Computed values

MgSc$_2$SiO$_6$ (R3)
functional: GGA-PBEsol
Debye temperature from elastic wave velocities: 748.8 K

CrN (P-6m2)
functional: MS-B86bl
average volume per atom: 8.0 Å3/atom
observed: CrN (Fm-3m): volume = 8.92 Å³/atom (diffraction)

Mn$_3$SnGe$_2$ (P6/mmm)
functional: GGA-PBEsol
enthalpy of formation: -0.14 eV/atom

K$_2$NaSbS$_2$Se$_2$ (Fmm2)
functional: HSE
calculated band gap: 2.67 eV

CoCN$_2$ (P6$_3$/mmc), -2% biaxial strain in the (0001) plane
functional: HSE
remark: without LO-TO splitting
highest Γ-point phonon frequency: 2051 cm-1

HgZn$_4$TeS$_4$ (P1)
functional: r²SCAN
enthalpy of formation: -0.74 eV/atom

Sr$_5$Te$_3$SSe (Cm)
functional: r²SCAN
v$_L$ (polycrystal): 4.014 km/s
transverse elastic wave velocity in the polycrystal: 2.373 km/s
Debye temperature from elastic wave velocities: 241.2 K

RhPt2Zn (Cmmm), -1.5% biaxial strain in the (001) plane
functional: DFT-LDA
remark: without LO-TO splitting
highest Γ-point phonon frequency: 254 cm-1

Sr$_2$SbBr (P4/mmm)
functional: MACE-MPA-0 (machine-learned potential)
elastic stiffness coefficient c$_{44}$: 13.17 GPa
Poisson's ratio (Voigt–Reuss–Hill average): 0.282
v$_L$ (polycrystal): 3.575 km/s
transverse elastic wave velocity in the polycrystal: 1.968 km/s
Debye temperature from elastic wave velocities: 197.3 K

CdB$_2$GeO$_6$ (R-3)
functional: GAM
ε$_∞$ (isotropic average): 3.441
static refractive index n(0) averaged over directions: 1.855
optical birefringence (extraordinary minus ordinary): -0.127

NaCuSe (P-6m2)
functional: GGA-PBEsol
remark: without LO-TO splitting
highest Γ-point phonon frequency: 217 cm-1

AlN (Fm-3m), -1.2% biaxial strain in the (001) plane
functional: PET-OMat-S (machine-learned potential)
average lattice thermal conductivity at 300 K: 63.18 W m-1 K-1
lattice thermal conductivity perpendicular to the c axis at 300 K: 65.00 W m-1 K-1
lattice thermal conductivity κ$_L$ along c at 300 K: 59.54 W m-1 K-1
mean κ$_{lat}$ of the monoisotopic crystal at T = 300 K: 63.23 W m-1 K-1
observed: unstrained AlN (wurtzite, P63mc): thermal conductivity = 2.5 W/(cm K), or 250 W/(m K) (single crystal, 300 K), thermal conductivity = 180 W/(m K) (ceramic)

CsS (P-6m2)
functional: r²SCAN
remark: without LO-TO splitting
highest Γ-point phonon frequency: 456 cm-1

ZnGa$_2$Se$_2$Te$_2$ (P1)
functional: PET-MAD-S 1.6+D3(BJ) (machine-learned potential)
Debye temperature from elastic wave velocities: 237.0 K

LaCuSnS$_3$ (P2$_1$/m), -1% biaxial strain in the (001) plane
functional: GGA-PBEsol
strain energy per atom: 0.871 meV per atom
mean in-plane stress σ$_∥$ (positive = tensile): -0.621 GPa

ordered Sn$_{0.625}$Si$_{0.375}$ (Cm)
functional: optB88-vdW
calculated band gap: 0.00 eV